First-principles data

Sr3Ru2O7 (I4/mmm); MACE-MPA-0 (machine-learned potential); volume: 13.5 Å³ per atom [experimental value: volume 12.96 Å³/atom (diffraction)]
monoclinic ZrNbSe4 (#10); v2-sregTM; density of states within about 0.2 eV of the Fermi level: 0.443 states/eV per atom
tetragonal V3B2 (#127); SCAN; density of states within about 0.2 eV of the Fermi level: 0.343 states/eV per atom
tetragonal Sc2HfIn (#123); PET-OMat-S (machine-learned potential); formation energy: -0.23 eV per atom
monoclinic KCN5O2 (#9); PBEsol; volume: 14.0 Å³ per atom
orthorhombic InAl3P3Sb (#25), -1% uniaxial strain along [001]; rev-vdW-DF2; hole mass (harmonic mean over directions): 0.250 m_e
rhombohedral AuAlSe2 (#166); rev-vdW-DF2; mean electron effective mass: 0.14 electron masses
LaLi5 (F-43m); PBEsol; formation energy: 0.09 eV per atom
monoclinic Sr2SnCl8 (#12); PBEsol; median energy of the optical transitions: 8.236 eV
monoclinic In5GaSe6 (#8), +2% biaxial strain in the (001) plane; PET-OMAD-S+D3(BJ) (machine-learned potential); volume: 27.2 Å³ per atom
RhNiCu5 (Cm); PET-OMat-S (machine-learned potential); bulk modulus: 166 GPa
Sc5HfAu4 (P4/mmm); PBEsol; volume: 19.6 Å³ per atom
GaAlAs2 (C2/m), on the lattice of GaAlP2; HSE06; calculated band gap: 0.59 eV
ZrSnSSe3, two-dimensional structure, +2% uniaxial strain in its plane, at right angles to a shortest lattice vector; r2SCAN; energy relative to the unstrained cell: 0.574 meV/atom; uniaxial stress, positive in tension: 0.372 N/m
trigonal Ga2B4N5As (#156); rVV10; formation energy: 0.12 eV per atom
monoclinic C6H8N2 (#14); PET-MAD-S 1.6+D3(BJ) (machine-learned potential); volume: 8.6 Å³ per atom [experimental value: volume 9.10 Å³/atom (20 K, diffraction)]